Calculated properties

compound, space group, system, method, remark, result, experiment
ordered Cd₀.₅Hg₀.₅Se₀.₂₅Te₀.₇₅, Pmm2, -, TASK, -, electron effective mass 0.06 electron masses, -
Ga₄Al₃PAs₆, R3m, uniaxial [0001] strain of +3%, r2SCAN, -, "energy relative to the unstrained cell 8.817 meV/atom; uniaxial stress, positive in tension 4.166 GPa", -
Sb₂Te₅, Fdd2, -, r2SCAN, -, formation energy 0.0 eV per atom, -
ordered Ba₂ZnAs₁.₅P₀.₅, Cm, -, PBEsol, -, bulk modulus 43 GPa, -
CdIrF₆, R3̄, -, HSE06, -, volume 15 Å³ per atom, -
ordered AlAs₀.₄P₀.₆, R3m, under biaxial strain of -0.75% in the (0001) plane, HSE06, -, volume 21 Å³ per atom, -
Pd₂Cl₅F₃, Cm, under biaxial strain of -3.6% in the (001) plane, r2SCAN, -, lowest optical phonon at the zone centre (negative if imaginary) 49.84 cm⁻¹, -
In₂GaN₂As, P3m1, -, PET-OMat-S (machine-learned potential), without LO-TO splitting, highest zone-center phonon 579 cm⁻¹, -
CsRbGeCl₄, I4mm, uniaxial [110] strain of -1%, LDA, -, lowest optical phonon at the zone centre (negative if imaginary) 44.17 cm⁻¹, -
Pb₂CdS₂Se, Cm, -, PBEsol, -, electron effective mass 0.23 electron masses, -
Al₃B₂As₅, Imm2, -, r2SCAN, doubtful: two programs disagree under PBEsol, lattice constant b 18.71 Å, -
MgScTa, I4mm, -, PET-MAD-S 1.6 (machine-learned potential), without LO-TO splitting, highest zone-center phonon 243 cm⁻¹, -
YScO3, R3c, -, r2SCAN, -, shear modulus (Hill average) 77.59 GPa; Young's modulus (Hill average) 199.9 GPa; elastic constant C11 305.1 GPa; elastic constant C12 146.8 GPa; elastic constant C13 95.42 GPa, -
Ca₃Cu₂Ga, P4/mmm, -, PBEsol, -, density of states within about 0.2 eV of the Fermi level 0.651 states/eV per atom; shear modulus (Hill average) 24.52 GPa; Young's modulus (Hill average) 61.72 GPa; elastic constant C11 66.00 GPa; elastic constant C12 28.75 GPa; elastic constant C13 31.59 GPa, -
SbS2, C2/m, -, rev-vdW-DF2, -, volume 26 Å³ per atom, -
ordered Ga₀.₅Al₀.₅P₀.₂₅Sb₀.₂₅As₀.₅, Fmm2, -, MS2, -, calculated band gap 1.2 eV, -
niobium monoxide, Pm3̄m, -, r2SCAN, -, "density of states within about 0.2 eV of the Fermi level 0.333 states/eV per atom; Drude plasma energy (mean over directions) 5.398 eV; resistivity times mean free path, ρλ (mean over directions) 11.05 10⁻¹⁶ Ω m²", -
PbRuTeO₆, P312, under biaxial strain of -2% in the (0001) plane, r2SCAN+SOC, -, "largest spin moment on one atom 1.477 μB; largest orbital moment on one atom, in size 0.028 μB", -
CaHg₂Zn₂Se₅, I4̄m2, -, PBEsol, -, volume 27 Å³ per atom, -
SiGe₄C, P3m1, -, PBEsol, -, density of states within about 0.2 eV of the Fermi level 0.099 states/eV per atom; shear modulus (Hill average) 54.55 GPa; Young's modulus (Hill average) 135.5 GPa; elastic constant C11 154.7 GPa; elastic constant C12 53.85 GPa; elastic constant C13 42.18 GPa, -
strontium peroxide, Cmcm, uniaxial [100] strain of -3%, GAM, -, volume 18 Å³ per atom, unstrained SrO2 (I4/mmm): volume = 13.76 Å³/atom (diffraction)
KCd₂InTeSe₃, Cm, -, PBEsol, -, calculated band gap 0.7 eV, -
LaCaCu₂Ga₂, P3̄m1, -, PET-OMAD-S (machine-learned potential), doubtful: it relaxed to a cell whose proportions differ from the given one's by over 8%, formation energy -0.4 eV per atom, -
CoSnF6, R-3, -, GW (G₀W₀@r2SCAN), -, calculated band gap 4.7 eV, -